Simulation summary

When AlFe3 (#225) ((001) biaxial strain, ε = +1%) is calculated with r2SCAN, the magnetic moment is 1.84 μB per atom. In experiments on unstrained AlFe3 (Fm-3m), the saturation moment per atom is 1.3 μB.
We ran TM on VSeCl (#12) and found that its magnetic moment is 0.51 μB per atom.
We ran LDA on Ga2MnS4 (#82) and found that its magnetic moment is 0.71 μB per atom.
We ran PBEsol+SOC on Au3Mo (#59) and found that its magnetic moment is 0.19 μB per atom.
We ran LDA (VWN) on L12 MnPt3 (Pm-3m) (-1% biaxial strain in the (111) plane) and found that its magnetic moment is 1.04 μB per atom. Measurements on MnPt3 (Pm-3m) find a net moment of 1.01 μB/atom (give or take 0.08, on a bulk sample).
When Sc2MnOs2Sn (P-3m1) is calculated with r2SCAN+rVV10, the magnetic moment is 0.51 μB per atom.
When WMoV2O10 (#81) is calculated with PBEsol (remark: not the ground state), the magnetic moment is 0.14 μB per atom.
We ran DD-PBE0 on MnZrCa2O6 (#225) (remark: not the ground state) and found that its magnetic moment is 0.30 μB per atom.
When MnMoCr2 (#166) is calculated with PBEsol (remark: doubtful: a reported test of magnetic order or of stability may not show what is said of it), the magnetic moment is 0.06 μB per atom.
We ran r2SCAN+D3(BJ) on VZrI6 (#162) (pressurized to 4 GPa) (remark: not the ground state) and found that its magnetic moment is 0.38 μB per atom.
When NdCdMg2 (#225) is calculated with PBEsol+U (remark: doubtful: the run may have ended in a false, metastable or unconverged electronic or spin state), the magnetic moment is 1.01 μB per atom.
We ran rev-vdW-DF2 on MnFe2Al3 (P4/mmm) and found that its magnetic moment is 0.52 μB per atom.
We ran SOGGA11 on BiPtEr (#216) (keeping the ErPtSb lattice) and found that its magnetic moment is 0.92 μB per atom.
We ran PBEsol on ZnVSrF6 (#149) and found that its magnetic moment is 0.33 μB per atom.
When AgMnInTe3 (P1) (-3% biaxial strain in the (100) plane) is calculated with HSE06, the magnetic moment is 0.00 μB per atom.
When Ti2Os (P-3m1) is calculated with PBEsol, the magnetic moment is 0.27 μB per atom.